{"compound": "TaWS3Te", "space_group": "P3m1", "system": "+3% uniaxial strain along [1-100], other dimensions held", "method": "r2SCAN+D3(BJ)", "remark": "without LO-TO splitting", "maximum zone-center phonon frequency (no LO-TO splitting) [cm^-1]": 395}
{"compound": "Mg4Hg3S6Se", "space_group": "R3m", "system": "1 GPa", "method": "optB88-vdW", "calculated band-gap energy [eV]": 0.33}
{"compound": "NaTl2NbSe4", "space_group": "I-42m", "method": "PET-MAD-S 1.6 (machine-learned potential)", "bulk modulus [GPa]": 20}
{"compound": "Ta4Mo", "space_group": "I4/m", "method": "PBEsol+SOC", "DOS within ~0.2 eV of EF [states/eV per atom]": 1.088}
{"compound": "RbY2TlSe4", "space_group": "P-6m2", "method": "r²SCAN", "electron effective mass m* [mₑ]": 0.72}
{"compound": "IrRh3", "space_group": "Pm-3m", "method": "r²SCAN", "DOS within ~0.2 eV of EF [states/eV per atom]": 1.216, "average Fermi velocity [10⁵ m/s]": 5.106, "direction-averaged Drude plasma frequency [eV]": 9.581, "(ρλ)_avg over directions [10⁻¹⁶ Ω m²]": 3.607}
{"compound": "HfTaTi2N4", "space_group": "I4/mmm", "system": "at the lattice parameters of HfZrTi2N4", "method": "PBEsol", "average nearest-neighbor distance ⟨dNN⟩ [Å]": 2.186, "average distance from the Ta site to its 6 nearest neighbors [Å]": 2.191}
{"compound": "Sr2CaO3", "space_group": "P-3m1", "method": "PBEsol", "bulk modulus [GPa]": 100}
{"compound": "Ga2InNSb2", "space_group": "Imm2", "method": "PET-MAD-S 1.6 (machine-learned potential)", "bulk modulus [GPa]": 64}
{"compound": "ordered Rb0.2K0.8F", "space_group": "C2/m", "method": "WC", "calculated band-gap energy [eV]": 6.11}
{"compound": "Mg2HfGeSe6", "space_group": "R3", "method": "rMS-RPBEl", "mean atomic volume [Å³/atom]": 24.0}
{"compound": "Sc3HfZr2Ru6", "space_group": "Immm", "method": "HSE06", "mean atomic volume [Å³/atom]": 16.5}
{"compound": "CaPt3P", "space_group": "I4mm", "method": "MACE-MPA-0 (machine-learned potential)", "elastic stiffness coefficient c44 [GPa]": 39.67, "Poisson's ratio (Voigt–Reuss–Hill average)": 0.370, "longitudinal wave velocity of the polycrystalline aggregate [km s⁻¹]": 3.874, "shear sound speed (polycrystalline) [km s⁻¹]": 1.761, "Debye temperature from elastic wave velocities [K]": 226.2}
{"compound": "NbAg3Au", "space_group": "Cm", "method": "r2SCAN+SOC", "ΔHf [eV/atom]": 0.19}
{"compound": "LaYCu2Si2", "space_group": "P-3m1", "method": "PBEsol", "in-plane ρλ product [10⁻¹⁶ Ω m²]": 23.72, "ρλ along the c-axis [10⁻¹⁶ Ω m²]": 40.48, "Poisson's ratio (Voigt–Reuss–Hill average)": 0.249, "longitudinal wave velocity of the polycrystalline aggregate [km s⁻¹]": 5.439, "shear sound speed (polycrystalline) [km s⁻¹]": 3.144, "Debye temperature from elastic wave velocities [K]": 387.6}
{"compound": "rock-salt CdS", "space_group": "Fm-3m", "method": "MACE-MPA-0 (machine-learned potential)", "remark": "without LO-TO splitting", "maximum zone-center phonon frequency (no LO-TO splitting) [cm^-1]": 123, "measured": "CdS (F-43m): highest zone-centre phonon 246 cm⁻¹ (film, 4.1 nm, 100 K, in situ resonant Raman)"}